Simulation summary

r2SCAN meta-GGA predicts that SrMo2O5 (strontium molybdenum oxide) (space group P2/m) has a V/N of 11.8 Å3/atom.
r2SCAN meta-GGA gives the (02-21) surface of IrTeO6 (space group R-3) an E_surf of 0.70 J/m².
r2SCAN meta-GGA predicts that ZnPtO2 (zinc platinum oxide) (space group P3m1) (remark: the magnetic order is undecided) has a largest atom-resolved magnetic moment of 0.30 μB, a magnetisation μ0M of 0.01 T, an abs((N_↑ − N_↓)/(N_↑ + N_↓)) at EF of 18 % and a FM stabilisation energy against the most favourable competing order of 0.0 meV per magnetic atom.
r2SCAN meta-GGA gives the Lu-Os-Sn compound LuOs2Sn (space group Fm-3m) a ΔEf of 0.00 eV/atom.
r2SCAN+rVV10 gives Ca3IrO5 (space group P-1) a ΔEf of -2.48 eV/atom.
r2SCAN meta-GGA predicts that AuScGeO5 (space group P-1) has a ΔEf of -1.79 eV/atom.
r2SCAN+rVV10 predicts that Ru2AgP3 (space group Cmc21) has a ΔEf of -0.49 eV/atom.
r2SCAN+rVV10 gives SbSiSe4 (space group P-1) a theoretical density of 4.43 g/cm3.
r2SCAN+U gives LiMnVF7 (space group Cc) a ΔEf of -3.04 eV/atom.
DFT (PBEsol) gives TiNi (space group P31m) a theoretical density of 6.77 g/cm3, an energy relative to the most stable decomposition products of 30 meV per atom and an electronic density of states at the Fermi level N(EF) of 1.06 per eV per atom. Experiment gives TiNi (phase not stated) a density of 6450 kg/m³.
r2SCAN+U predicts that VO2 (vanadium oxide) (space group I-4) has a theoretical smallest direct gap of 0.22 eV.
r2SCAN meta-GGA predicts that La2MnIrN4 (space group C2/m) has a ΔEf of -0.94 eV/atom.
r2SCAN meta-GGA gives Ba3MoOSe4 (space group P-1) a V/N of 30.8 Å3/atom.
r2SCAN+U gives SrFe12O19 (strontium iron oxide) (space group P6_3/mmc) a V/N of 10.9 Å3/atom. In the lab, it shows a volume of 10.81 Å³/atom (293 K, diffraction).
r2SCAN meta-GGA gives a (11-2) slab of Pb2TiReO6 (lead titanium rhenium oxide) (space group C2/m) an E_surf of 0.95 J/m².
r2SCAN meta-GGA gives Li3MnAl2NbO7 (space group Pc) a largest atom-resolved magnetic moment of 3.55 μB, a magnetisation μ0M of 0.00 T and a FM stabilisation energy against the most favourable competing order of -541 meV per magnetic atom.
r2SCAN meta-GGA predicts that Mo3Ga2B4 (space group Pmmm) has a ΔEf of -0.32 eV/atom.
r2SCAN meta-GGA gives Zr2TiO6 (zirconium titanium oxide) (space group C2/c) a theoretical density of 4.51 g/cm3, an energy relative to the most stable decomposition products of 54 meV per atom and an E_coh per atom of 7.23 eV/atom.
r2SCAN+U gives CrV2O2F4 (space group Pmn2_1) a V/N of 11.3 Å3/atom.
r2SCAN+rVV10 predicts that Cs4SiTe4 (411) (space group P-43m) has an E_surf of 0.17 J/m².
r2SCAN+rVV10 predicts that the (0001) surface of ScHfMnCo3 (space group R3m) has an E_surf of 2.51 J/m².
r2SCAN+rVV10 gives SnSi (tin silicide) (space group C2/c) (spin-restricted) a V/N of 27.5 Å3/atom.
r2SCAN+rVV10 predicts that InSn2Te (indium tin telluride) (space group P-3m1) has a rigidity modulus of 16 GPa and a Young's modulus of 42 GPa.
r2SCAN meta-GGA gives ZnAl2B2ON4 (space group P2_1) a V/N of 9.7 Å3/atom.
r2SCAN meta-GGA gives the Ti-Mo-Al compound Ti2Mo3Al5 (space group C2/m) a V/N of 15.3 Å3/atom.
r2SCAN+U gives Fe3In2GaO9 (iron indium gallium oxide) (space group P6_3/mcm) a rigidity modulus of 76 GPa and a Young's modulus of 201 GPa.
r2SCAN meta-GGA predicts that Li4MoO5 (lithium molybdenum oxide) (space group P-1) has a rigidity modulus of 57 GPa and a Young's modulus of 141 GPa.
r2SCAN+U predicts that a (100) slab of Ni2Fe2O5 (nickel iron oxide) (space group C2/m) has an E_surf of 0.86 J/m².
r2SCAN meta-GGA gives the Sc-Fe compound ScFe (space group Pmc2_1) a V/N of 17.1 Å3/atom.
r2SCAN meta-GGA predicts that Ba3Sn3N4 (space group P-1) has a largest atom-resolved magnetic moment of 0.22 μB, a magnetisation μ0M of 0.00 T, an abs((N_↑ − N_↓)/(N_↑ + N_↓)) at EF of 0.00 % and a FM stabilisation energy against the most favourable competing order of -40 meV per magnetic atom.
r2SCAN+U+rVV10 predicts that TiSnO2 (space group R-3m) has a theoretical density of 5.66 g/cm3, an energy relative to the most stable decomposition products of 217 meV per atom and an electronic density of states at the Fermi level N(EF) of 0.35 per eV per atom.
r2SCAN+rVV10 predicts that RuInAs2 (ruthenium indium arsenide) (space group Cmmm) has a net magnetic moment μ of 0.00 Bohr magnetons per atom.